YScSi2O7 [C2, no. 5] by DFT-PBEsol → atomic volume 12.1 Å^3/atom
TaWN2 [P-6m2, no. 187] by SCAN → atomic volume 10.4 Å^3/atom
TiCo2NiSi2 [Pmc21], -1.5% uniaxial strain along [100] by PET-OMat-S (machine-learned potential) → atomic volume 12.0 Å^3/atom
ordered Ta0.5Nb0.5Ru [P4mm, no. 99], (110) biaxial strain, ε = +3% by PET-OMat-S (machine-learned potential) → atomic volume 16.5 Å^3/atom
TaNbC [P3m1, no. 156], (10-10) biaxial strain, ε = +3% by PET-OMat-S (machine-learned potential) → atomic volume 14.7 Å^3/atom
ordered CdHf0.5Zr0.5O3 [Fm-3m, no. 225] by DFT-PBEsol → atomic volume 13.5 Å^3/atom
TiS3 [P21/m, no. 11], (001) biaxial strain, ε = -0.75% by PET-MAD-S 1.6+D3(BJ) (machine-learned potential) → atomic volume 18.2 Å^3/atom; vs expt.: unstrained TiS3 (P21/m): volume 18.12 Å³/atom (293 K, diffraction)
TaWS4 [P-6m2], +0.5% biaxial strain in the (0001) plane by PBE+D3(BJ) → atomic volume 18.2 Å^3/atom
ordered In0.2Ga0.8P0.6As0.4 [R3m, no. 160], +1% uniaxial deformation along [0001] by GFN1-xTB (tight binding) → atomic volume 23.5 Å^3/atom
ordered Ge0.2Si0.8 [Cm, no. 8], (100) biaxial strain, ε = +0.5% by GFN1-xTB (tight binding) → atomic volume 22.6 Å^3/atom
Cd2AsBr [R3m, no. 160], at 2 gigapascals by MACE-MPA-0 (machine-learned potential) → atomic volume 30.6 Å^3/atom
Fe5Pt3Ni4 [Pm, no. 6], (001) biaxial strain, ε = +2.4% by DFT-PBEsol → atomic volume 12.5 Å^3/atom
Rh2CdSn [Fm-3m], at 5 GPa by PET-MAD-S 1.6 (machine-learned potential) → atomic volume 15.9 Å^3/atom
LaFeAl2O6 [I-42m, no. 121] by CHGNet 0.3.0 (machine-learned potential) (remark: not the ground state) → atomic volume 10.3 Å^3/atom
Ag3YBr6 [Fm-3m, no. 225] by DFT-PBEsol → atomic volume 31.6 Å^3/atom
KSrHfBiO6 [F-43m, no. 216] by PET-OMAD-S (machine-learned potential) → atomic volume 14.0 Å^3/atom
Nb [Im-3m] by PBE+rVV10L → atomic volume 18.2 Å^3/atom; vs expt.: volume 17.98 Å³/atom (diffraction)
eskolaite (Cr2O3), (11-20) biaxial strain, ε = +1% by rigid-ion Morse (force field) → atomic volume 9.9 Å^3/atom; vs expt.: unstrained Cr2O3 (R-3c): volume 9.64 Å³/atom (298 K, diffraction)
cubic PbZrO3 [Pm-3m, no. 221] by DFT (r2SCAN) → atomic volume 14.4 Å^3/atom; vs expt.: PbZrO3 (Pbam): volume 14.27 Å³/atom (100 K, diffraction)
Fe6Co6PtNi [P4mm, no. 99], -1.5% uniaxial deformation along [100] by EAM (force field) → atomic volume 11.4 Å^3/atom
Si-XII, (0001) biaxial strain, ε = +1% by spline MEAM (force field) (remark: doubtful: this method may have relaxed the cell to another structure than the given one) → atomic volume 17.5 Å^3/atom; vs expt.: unstrained Si (Fd-3m): volume 20.02 Å³/atom (298 K, diffraction)
La4CuAlO8 [C2/m, no. 12] by MACE-MPA-0 (machine-learned potential) → atomic volume 13.9 Å^3/atom
RuCoNi [C2/m], +3% uniaxial strain along [010] by DFT-PBEsol → atomic volume 11.6 Å^3/atom
AgO [P42/mmc, no. 131] by DFT-PBE → atomic volume 15.1 Å^3/atom; vs expt.: AgO (C2/c): volume 13.31 Å³/atom (diffraction)